Crystal & Symmetry & System & experimental value & Method & Remark & Highest zone-center phonon frequency [cm-1] \\
\hline
CuCa₂O₃ & Immm & - & highest zone-centre phonon 670 cm⁻¹ (powder, FTIR transmission) & PBEsol & without LO-TO splitting & 658 \\
CsHF₂ & R3̄m & - & - & PBEsol & doubtful: two programs disagree under PBEsol; without LO-TO splitting & 1544 \\
Ag₂CaGe₂ & I4/mmm & +1% [110] uniaxial strain & - & PBEsol & without LO-TO splitting & 260 \\
BiAg₂LiCl₆ & R3 & - & - & r2SCAN & without LO-TO splitting & 254 \\
Mo₂RuNb & Imm2 & - & - & PBEsol & without LO-TO splitting & 248 \\
RhPtMo₂ & Cmmm & - & - & PET-OMat-S (machine-learned potential) & without LO-TO splitting & 215 \\
CaSF & C2/m & same cell size and shape as BaSF & - & LDA & without LO-TO splitting & 464 \\
Al4TeSeS2 & R3m & - & - & PET-MAD-S 1.6+D3(BJ) (machine-learned potential) & without LO-TO splitting & 456 \\
L10 VIr & P4/mmm & +1% biaxial strain in the (100) plane, other dimensions held & - & r2SCAN & without LO-TO splitting & 230 \\
AuNa₃O & Pm3̄m & - & - & PBEsol & without LO-TO splitting & 370 \\
Hf2GaB6 & P6/mmm & - & - & HSE06 & without LO-TO splitting & 892 \\
AgLaO₃ & R3̄c & - & - & SevenNet-l3i5 (machine-learned potential) & without LO-TO splitting & 484 \\
RbBiTe2 & R-3m & - & - & PBEsol & without LO-TO splitting & 129 \\
TaNbPd2 & P4mm & - & - & PBEsol & without LO-TO splitting & 219 \\
BaMgPt2Si & I-4m2 & - & - & HSE06 & without LO-TO splitting & 298 \\
InNiAu₂Cu & P3m1 & same cell size and shape as CuAu₂AgIn & - & SevenNet-0 (machine-learned potential) & without LO-TO splitting & 165 \\